Computed values

Au2Al2Se3Te in C2 was studied in r2SCAN, where its volume equals 25.7 Å³ per atom.

thallium lanthanum fluoride (TlLaF$_4$) in No. 123 was studied in PET-MAD-S 1.6 (machine-learned potential), where its volume equals 18.3 Å³ per atom.

Within PET-MAD-S 1.6 (machine-learned potential), the Au-Ag compound AuAg in No. 129 is found to have a volume of 17.6 Å³ per atom.

Mg4IrPdIn2 in P-6m2 was studied in SG4, where its volume equals 19.3 Å³ per atom.

the In-Li compound In$_3$Li in No. 221 was studied in PET-OMAD-S (machine-learned potential), where its volume equals 22.4 Å³ per atom.

Within SevenNet-0 (machine-learned potential), copper germanium telluride in No. 8 is found to have a volume of 27.5 Å³ per atom.

Within SevenNet-0 (machine-learned potential), bismuth niobate in No. 88 is found to have a volume of 13.8 Å³ per atom. As measured, BiNbO4 (P-1) has a volume of 13.55 Å³/atom (diffraction).

BaSrI$_2$Br$_2$ in No. 31 was studied in r2SCAN, where its volume equals 35.9 Å³ per atom.

Within SevenNet-0 (machine-learned potential), lanthanum carbide (LaC) in No. 217 is found to have a volume of 31.0 Å³ per atom.

Within r2SCAN, the Ni-Pd-Co compound NiPd$_3$Co$_4$ in No. 21 is found to have a volume of 12.6 Å³ per atom.

Within PBEsol, scandium lanthanum bismuth oxide (Sc$_4$La$_3$BiO$_{12}$) in No. 1 is found to have a volume of 13.2 Å³ per atom.

Within PET-OMAD-S (machine-learned potential), rubidium scandium gallium bromide (Rb$_2$ScGaBr$_6$) in No. 148 is found to have a volume of 33.3 Å³ per atom.